Benchmark for Rb2NaRhF6 (Fm-3m)

Lattice constant a
- expt.: 8.492 Å (diffraction)
- calculated, r2SCAN: 8.46 Å
- calculated, HSE06: 8.547 Å
- calculated, PBEsol: 8.467 Å

Volume
- expt.: 15.31 Å³/atom (diffraction)
- calculated, HSE06: 15.61 Å³/atom
- calculated, MACE-MPA-0 (machine-learned potential): 16.36 Å³/atom
- calculated, PBE: 16.19 Å³/atom
- calculated, PET-MAD-S 1.6+D3(BJ) (machine-learned potential): 14.93 Å³/atom
- calculated, B1WC: 15.11 Å³/atom
- calculated, PET-OMAD-S (machine-learned potential): 15.28 Å³/atom
- calculated, PBEsol: 15.2 Å³/atom
- calculated, r²SCAN+D3(BJ): 14.94 Å³/atom
- calculated, LDA: 14.09 Å³/atom
- calculated, r²SCAN+rVV10: 14.84 Å³/atom
- calculated, PET-OMat-S+D3(BJ) (machine-learned potential): 15.55 Å³/atom
- calculated, rev-vdW-DF2: 15.48 Å³/atom
- calculated, optB88-vdW: 15.47 Å³/atom
- calculated, r2SCAN: 15.18 Å³/atom

Density
- expt.: 4.42 g/cm³ (elpasolite, powder)
- calculated, PBEsol: 4.496 g/cm³
- calculated, PBE: 4.21 g/cm³
- calculated, HSE06: 4.37 g/cm³
- calculated, r2SCAN: 4.5 g/cm³
- calculated, r²SCAN+rVV10: 4.6 g/cm³